Simulation summary

montroydite (HgO) [Pnma] was studied in rev-vdW-DF2, where its cell volume per atom equals 16.9 Å³ per atom. In experiments on it, the volume is 16.07 Å³/atom (diffraction).
The (021) surface of CdZn7O8 [Cm] was studied in r2SCAN meta-GGA, where its surface energy equals 1.04 J/m2.
Ca2SnS4 [Cmmm] was studied in r2SCAN meta-GGA, where its modulus of rigidity (G) equals 30 GPa and its elastic modulus equals 74 GPa.
a HfTa₂Te₆(2 0 1̄) slab [C2/m, #12] was studied in r2SCAN+rVV10, where its surface energy equals 0.19 J/m2.
Zr₈C₃N₄ [C2/m, #12] was studied in r2SCAN meta-GGA, where its ΔE_f equals -1.49 eV per atom.
Within r2SCAN meta-GGA, YTa₃N₆ [P2₁/m, #11] is found to have a bulk modulus B_0 of 244 GPa.
a Sr₂Rh₂Ga(1 1 1̄) slab [C2/c, #15] was studied in r2SCAN+rVV10, where its work function Φ equals 2.65 eV.
Within r2SCAN meta-GGA, PbZnIn2O6 [R3] is found to have a density of 7.91 g/cm3, an energy above the convex hull of competing phases of 32 meV per atom and a cohesion energy of 4.10 eV per atom.
A chlorine interstitial (Clᵢ) in Al₇C₃N₃ [P6₃mc, #186] was studied in r2SCAN meta-GGA, where its volume occupied by a single inserted Cl atom equals 12.9 Å3 and its change in total magnetic moment of the cell on adding one Cl atom equals 0.00 μB.
Within r2SCAN+rVV10, La₅RuTe₄ [I4/m, #87] is found to have a cell volume per atom of 32.9 Å³ per atom.
Within r2SCAN+rVV10, Hg₈Zn₃MnSe₁₂ [P1, #1] is found to have a modulus of rigidity (G) of 16 GPa and an elastic modulus of 44 GPa.
Within HSE06 hybrid DFT, a neutral O vacancy in Lu2ZrO5 [Cmcm] (O-rich) is found to have an energy of formation of 6.52 eV.
Within r2SCAN meta-GGA, a spinel zinc gallate(3 1 0) slab (remark: may be polar) is found to have a surface energy of 1.60 J/m2.
Na₃₂Mn₇HfO₃₂ [P1, #1] was studied in r2SCANh, where its theoretical band-gap energy equals 1.94 eV.
tricobalt boride [Pnma, #62] was studied in r2SCAN meta-GGA, where its ΔE_f equals -0.11 eV per atom.
Cs₂AgNdBr₆ [Fm3̄m, #225] was studied in HSEsol (remark: 4f levels left out), where its theoretical band-gap energy equals 4.47 eV.
Within r2SCAN meta-GGA, Na₂Al₂O(BO₃)₂ [P3̄1c, #163] is found to have a theoretical band-gap energy of 5.05 eV.
Within r2SCAN+D4, TiGeTe₄ [P2/m, #10] is found to have a ΔE_f of -0.36 eV per atom.
Within r2SCAN+rVV10, a RbHgAs(112̄0) slab [P6₃/mmc, #194] is found to have a surface energy of 0.45 J/m2.
Within the study of adsorption in HSE06 (starting from r2SCAN's structures), a ScTi₂N₃(0 1 0) slab [Immm, #71] is found to have an E_ad of Cl using HSE06 of -1.878 eV.
Within r2SCAN meta-GGA, Nb₂VAlB₈ [P6/mmm, #191] is found to have a density of 5.57 g/cm3, an energy above the convex hull of competing phases of 33 meV per atom, a cohesion energy of 6.45 eV per atom and a DOS(E_F) of 0.29 per eV per atom.
BaCuScS₃ [Cmcm, #63] was studied in the study of doping limits (r2SCAN, against HSE06's band edges), where its n-type pinning energy below the CBM equals 0.21 eV, its E_F − E_V at the p-type doping limit equals -0.57 eV and its lower of the n-type and p-type doping limits equals -0.57 eV.
PrTeCl [P4/nmm, #129] was studied in r2SCAN+rVV10 (remark: 4f levels left out), where its theoretical band-gap energy equals 0.73 eV.
Within DFT (PBEsol), a neutral missing nitrogen atom (Va_N) in V₂GeN [P6₃/mmc, #194] is found to have a vacancy-induced Δμ_tot of 0.00 μB.